Computed values

ZrRuSi (space group P-62m), +3% biaxial strain in the (11-20) plane by DFT (PBEsol) → volume 16 Å³ per atom [expt.: unstrained ZrRuSi (P-62m): volume 15.78 Å³/atom (diffraction)]
ordered Sn0.625Ge0.375 (space group P-43m), -2.4% biaxial strain in the (001) plane by GFN1-xTB (tight binding) → volume 29 Å³ per atom
Sb3B5N8 (space group P3m1) by PBE+D3(BJ) → volume 12 Å³ per atom
ScAl2N3 (space group P3m1) by DFT (PBE) → volume 12 Å³ per atom